According to HSE, orthorhombic AgBiCsRb [Amm2, #38] has a calculated smallest direct gap of 1.172 eV, a shear modulus (Hill average) of 5.51 GPa, a Young's modulus (Hill average) of 14.51 GPa, an energy relative to the P21/m structure of 6.84 meV/atom, a Poisson's ratio (Hill average) of 0.317 and a longitudinal speed of sound in a polycrystal of 1.997 km/s.
At the r²SCAN level, Y3Zn4Al2 [C2/m] shows a calculated band gap of 0.00 eV.
At the r²SCAN level, CoPd3 [R-3m] (at 15 GPa) shows a calculated band gap of 0.00 eV.
At the GGA-PBEsol level, tetragonal Mo4Ta3 [I4mm, #107] shows a volume of 16.2 Å³/atom.
At the r²SCAN level, tetragonal InLu5Ru4 [P4/mmm, #123] shows a calculated band gap of 0.00 eV.
At the GGA-PBEsol level, trigonal Mo5S6 [P-31c, #163] shows a density of states within about 0.4 eV of the Fermi level of 0.642 states/eV per atom.
At the r²SCAN level, A15 Zr3Au [Pm-3n] (-1% biaxial strain in the (110) plane) shows a density of 9.440 g/cm³, a mean distance to the nearest neighbour of 2.821 Å, a shortest distance from Au to its first shell of neighbours of 3.047 Å, a longest distance from Au to its first shell of neighbours of 3.113 Å and a strain normal to the (110) plane of 0.979 %.
Measurements on unstrained RhTi (P4/mmm) find a volume of 14.95 Å³/atom (diffraction). At the CHGNet 0.3.0 (machine-learned potential) level, tetragonal RhTi (under biaxial strain of -2% in the (001) plane) shows a volume of 15.0 Å³/atom.
According to EAM (force field), rhombohedral Co3FePt3 [R3m, #160] has a bulk modulus of 206 GPa.
According to LDA (VWN), K2LaRuO6 [Fm-3m] has a calculated band gap of 0.00 eV.
Experimentally, unstrained O4ScV (I41/amd) has an optical gap of 3.49 eV (77 K, lowest band of the luminescence excitation spectrum). According to HSE, zircon-type O4ScV [I41/amd, #141] (under biaxial strain of +1.5% in the (110) plane) has a calculated smallest direct gap of 4.171 eV, an energy relative to the unstrained cell of 3.460 meV/atom and a mean in-plane stress, positive in tension of 3.273 GPa.
At the r²SCAN level, Ag2ScAlO4 [R-3m] shows a density of 5.881 g/cm³, a mean distance to the nearest neighbour of 2.041 Å, a lattice constant a of 3.041 Å, a lattice constant c of 74.37 Å and a mean distance from the Ag site to its 2 nearest neighbours of 2.092 Å.
According to HSE, Pb2Sn6Se7S [Cm] (+2% biaxial strain in the (010) plane, other dimensions held) has a calculated smallest direct gap of 1.157 eV.
According to DFT-LDA, Co4Pt6Ni2CuAu3 [P1] has a calculated band gap of 0.00 eV.
At the TM level, A-type O3Y2 [P-3m1, #164] (-3.6% strain applied along the [1-100] axis) shows a hole mass (harmonic mean over directions) of 0.908 m_e.
According to HISS, MoWCr10 [P-1] has a calculated band gap of 0.00 eV.